DFT results

* wolframite-type MgMoO4 [P2/c]: LDA+U calculated band gap E_g 2.87 eV [measured: MgMoO4 (C2/m): band gap = 4.97 eV (single crystal, optical absorption edge)]
* TiF4 [Fdd2]: DFT-PBEsol (remark: without LO-TO splitting) top zone-centre optical mode 745 cm^-1
* orthorhombic Mn2InP2 [Cmmm, #65]: PBEsol+DMFT (remark: not the ground state) maximum PM-phase persistent d-shell moment 1.223 μB, largest instantaneous d-shell moment m_inst 2.241 μB, quasiparticle mass renormalization 2.491
* tetragonal CaAgYZn [P4mm, #99]: DFT (r2SCAN) ρ_calc 5.237 g/cc, mean nearest-neighbour distance 3.098 Å, lattice constant a 3.616 Å, unit cell dimension c 7.329 Å, average distance from the Ag site to its 14 nearest neighbors 3.366 Å
* MnS2 [P-3m1]: BEEF-vdW largest on-site spin moment 2.985 μB [measured: MnS2 (Pa-3): ordered moment = 5 μB (for Mn, 4.2 K)]
* hexagonal KAlO2 [P63/mmc, #194]: DFT (r2SCAN) ρ_calc 3.660 g/cc, mean nearest-neighbour distance 2.124 Å, lattice constant a 2.933 Å, unit cell dimension c 11.95 Å, average distance from the Al site to its 6 nearest neighbors 1.958 Å
* rhombohedral SiP [R3m, #160]: r²SCAN+D3(BJ) formation energy per atom -0.17 eV/atom [measured: SiP (Cmc21): formation enthalpy = -62 kJ/mol (298 K, relative to white phosphorus)]
* triclinic AgCuCdSnSeS3 [P1, #1], +3% biaxial strain in the (010) plane: r²SCAN+D3(BJ)-ATM E_strain 8.897 meV/atom, avg. in-plane stress (+ = tension) 2.032 GPa
* monoclinic NaSr2LaSe4 [P2/m, #10]: DFT (LDA) mean atomic volume 27.7 Å3/atom
* rhombohedral ZnZrF6 [R-3, #148]: DFT-PBEsol lattice constant a 5.678 Å, unit cell dimension c 13.95 Å, ρ_calc 3.463 g/cc, mean nearest-neighbour distance 2.008 Å, shortest Zr–X distance (X in the first shell) 2.007 Å, first-shell Zr bond distance (max.) 2.007 Å
* monoclinic K3GaP2O8 [C2/m, #12]: r²SCANh calculated band gap E_g 6.09 eV
* orthorhombic Ag3Cl2At [Imm2, #44]: PBEsol+SOC direction-averaged hole mass m_h (harmonic mean) 0.287 m_e
* monoclinic KSbS2 [C2/c, #15]: DSH calculated band gap E_g 2.83 eV [measured: band gap = 1.67 eV (polycrystal, 300 K, database entry flagged as not calculated)]
* monoclinic Pb4SSe2Te [P2/m, #10]: hybrid DFT (HSE06) calculated band gap E_g 0.63 eV
* rhombohedral GeBi2Se4 [R-3m, #166]: rVV10 mean atomic volume 28.2 Å3/atom
* cubic Mg2NiCu [Fm-3m, #225]: PET-OMAD-S (machine-learned potential) mean atomic volume 14.3 Å3/atom
* tetragonal CuPt3 [P4/mmm, #123]: SCAN+rVV10 (remark: doubtful) electronic density of states near the Fermi level (within about 0.2 eV) 1.205 states/eV per atom, average electron speed at the Fermi level 3.901 10⁵ m/s
* tetragonal CuAlSiSe4 [I-4, #82]: DFT-PBEsol single-crystal elastic constant C33 68.38 GPa, single-crystal elastic constant C44 38.58 GPa, Poisson's ratio (Voigt–Reuss–Hill average) 0.261, polycrystalline longitudinal sound velocity 4.133 km s⁻¹, S-wave velocity of the polycrystalline material 2.352 km s⁻¹, θ_D^el 275.4 K
* hexagonal Ti2S [P63/mmc, #194]: DFT (r2SCAN) lowest optical phonon frequency at Γ (imaginary shown as negative) 117.7 cm^-1
* hexagonal EuAgBi [P63mc, #186]: DFT (r2SCAN) lowest optical phonon frequency at Γ (imaginary shown as negative) 52.53 cm^-1
* orthorhombic HgZnSSe [Pmm2, #25]: SCAN0 calculated E_g (direct) 1.850 eV
* CdGa3 [P4/mmm]: DFT (LDA) electronic density of states near the Fermi level (within about 0.2 eV) 0.349 states/eV per atom, average electron speed at the Fermi level 13.84 10⁵ m/s
* tetragonal Co2HfSi2 [I4/mmm, #139], +2% biaxial strain in the (110) plane: HISS electronic density of states near the Fermi level (within about 0.2 eV) 0.264 states/eV per atom, E_strain 15.27 meV/atom, avg. in-plane stress (+ = tension) 9.262 GPa
* orthorhombic NbV3Ni8 [Immm, #71]: DFT-PBEsol (remark: doubtful: it relaxed to a cell whose proportions differ from the given one's by over 8%) electronic density of states near the Fermi level (within about 0.4 eV) 0.763 states/eV per atom, max. Γ phonon freq. (computed cell) 288.5 cm^-1, E_mix (ref. NbNi2 and VNi2, both I4/mmm) 11.76 meV/atom
* tetragonal BeZnGe2As4 [I-4, #82]: MN12-SX calculated E_g (direct) 1.226 eV
* tetragonal Sr2CuInO3S [P4/nmm, #129]: hybrid DFT (HSE06) (remark: without LO-TO splitting) top zone-centre optical mode 649 cm^-1
* rhombohedral Zr2In2N [R-3m, #166]: DFT (r2SCAN) mean atomic volume 19.3 Å3/atom
* triclinic Rb2I2BrCl [P-1, #2], 2 + 2 superlattice: DFT (LDA) calculated band gap E_g 1.67 eV
* Al5N2P3 [R3m]: DFT (r2SCAN) mean atomic volume 16.2 Å3/atom
* W4Cu [I4/m]: DFT-PBEsol intrinsic resistivity at 300 K 33.1 micro-ohm cm
* cubic MgNiCuSn [F-43m, #216]: BEEF-vdW formation energy per atom -0.17 eV/atom
* monoclinic CsK2Tl3I6 [Cm, #8]: MACE-MPA-0 (machine-learned potential) formation energy per atom -1.20 eV/atom